Computed values

formula & symmetry & case & lab value & functional & remark & calculated band gap [eV] \\
\hline
ordered TlGaS0.25Se1.75 & Pm & (001) biaxial strain, ε = +2% & - & HSE03 & - & 0.00 \\
ordered Sn0.125Si0.875C & Cm & +1.5% [001]/[010] shear strain & - & DFT-LDA & - & 1.67 \\
6H-GeC & - & initial space group P63mc, form 1 & - & optB88-vdW & - & 2.12 \\
ordered Sn0.5Ge0.5O2 & P21/c & (001) biaxial strain, ε = +1.6% & - & GGA-PBEsol & - & 0.67 \\
stishovite (SiO2) & P42/mnm & - & optical gap 8.75 eV (single crystal, 290 K, optical absorption threshold) & GGA-PBEsol & - & 4.99 \\
ordered Na0.25Li0.75H & Pmmm & - & - & HSE06@PBE & - & 4.39 \\
zinc telluride ZnTe & F-43m & - & band gap 2.28 eV (298 K) & GGA-PBE & - & 1.33 \\
GaAlBN3 & P3m1 & - & - & HSE06@PBE & - & 4.19 \\
ordered Pb2SnS2Te0.5Se0.5 & Amm2 & - & - & GGA-PBE & - & 0.80 \\
anatase (TiO2) & - & +4.5% [100]/[001] shear strain & unstrained TiO2 (anatase, I41/amd): band gap 3.2 eV & GW (G0W0 from PBE) & - & 3.59 \\
CdB2HfO6 & R-3 & at 6 gigapascals & - & GGA-PBEsol & - & 4.15 \\
ordered In0.5Ga0.5Te & P-6m2 & - & - & DFT-LDA & doubtful: the gap is so narrow that the bands may be crossed or inverted & 0.10 \\
tantalum vanadium oxide TaVO5 & Pm & at 6 gigapascals & - & GW (G0W0 from PBE) & - & 2.10 \\
ordered WS0.75Se1.25 & P3m1 & ordered P3m1 structure with 15% unlike-atom pairs & - & HSEsol & - & 0.86 \\
tetragonal WSi2 & I4/mmm & uniaxial [001] strain of -2% & WSi2 (hexagonal, P6222): band gap 0.4 eV (film, thermal gap from intrinsic region above 800 K, metastable phase, sheet resistivity vs temperature) & LDA (VWN) & - & 0.00 \\
Hf2Si2SO7 & Cm & +3.6% [100]/[010] shear strain & - & r²SCAN & - & 3.88 \\
gallium aluminum nitride GaAl2N3 & P-3m1 & (10-10) biaxial strain, ε = +1.2% & GaAl2N3 (alloy, P63mc): band gap 4.87 eV (film, optical transmittance and reflectance) & GW (G0W0 from PBEsol) & - & 3.99 \\
strontium tin zirconium oxide SrSnZr2O6 & P4/mmm & - & - & GW (G0W0 from PBE) & - & 3.81 \\
PbTiO3 & Pm-3m & on the lattice of PbHfO3 & - & B3LYP & - & 3.16 \\
ordered AlP0.5As0.5 & R3m & (0001) biaxial strain, ε = +0.5% & - & GW (G0W0 from PBE) & - & 2.09 \\
wurtzite LiI & - & - & LiI (P63mc): optical gap 6.12 eV (film, exciton spectrum) & GW (G0W0 from PBE) & - & 6.36 \\
lead tin titanium oxide Pb2SnTiO6 & R3m & - & - & r²SCAN & - & 2.97 \\
GeTiO3 & R-3 & -3% (0001) biaxial strain, out-of-plane dimension fixed & - & HSEsol & - & 1.79 \\
cubic PbHfO3 & Pm-3m & - & PbHfO3 (perovskite, Pbam): band gap 3.4 eV (optical measurement) & HSE & - & 3.53 \\